rhombohedral Sb2Te3 in R-3m, on the r2SCAN+rVV10 structure | r2SCAN (remark: on the structure from r²SCAN+rVV10, of the electrons alone, at long wavelengths) | n: 6.18 | birefringence magnitude: 1.62; vs measured: refractive index = 9 (trigonal)
wolframite-type MgWO4 in P2/c | r²SCAN+D4 (remark: without LO-TO splitting) | highest phonon wavenumber at q = 0 (without LO–TO splitting): 926 cm-1; vs measured: highest zone-centre phonon = 917 cm⁻¹ (Raman spectroscopy)
MgCr$_{2}$O$_{4}$ (magnesium chromite) in #227 | BEEF-vdW, with its ensemble's spread | formation energy from the elements: -2.29 eV per atom; vs measured: formation enthalpy = -1777.8 kJ/mol (spinel, 298 K)
CeRh$_{3}$ in #221 | r²SCAN+rVV10 | unit-cell parameter a: 4.015 Å; vs measured: a = 4.023 Å (diffraction)
perovskite lanthanum rhodate | RPBE | calculated smallest valence-to-conduction band separation at the same k-point: 0.52 eV; vs measured: band gap = 1.35 eV
ScPd in #221 | r²SCANh | mean atomic volume: 17.8 Å³/atom; vs measured: volume = 17.69 Å³/atom (diffraction)
GdVO$_{4}$ (gadolinium vanadate) in #141 | RPBE | formation energy from the elements: -2.88 eV per atom
Fe$_{2}$As (diiron arsenide) in #129 | r2SCAN | formation energy from the elements: -0.03 eV per atom
zinc-blende copper(I) bromide | r²SCAN0 | calculated smallest valence-to-conduction band separation at the same k-point: 3.15 eV; vs measured: band gap = 2.94 eV (cubic, 300 K, direct)
monoclinic GaTe in C2/m | MACE-MPA-0 (a learned potential that was trained on PBE), at its own relaxed structure and not DFT's | formation energy from the elements: -0.38 eV per atom; vs measured: formation enthalpy = -78.8 kJ/mol (298 K, calorimetry)
Bi2Fe4O9 in Pbam | vdW-DF2 (remark: in its own antiferromagnetic order) | net magnetization: 0.00 Bohr magnetons per atom
chalcopyrite-type zinc germanium phosphide | HSEsol (remark: the highest of several in any direction) | ω$_{LO}$(q → 0): 419 cm-1